Simulation summary

Task: estimate the r2SCAN result for CuF2 [P42/mnm].
Answer: V/N 11.0 Å³ per atom
When CuF2 (P21/c) is measured, the volume is 11.45 Å³/atom (diffraction).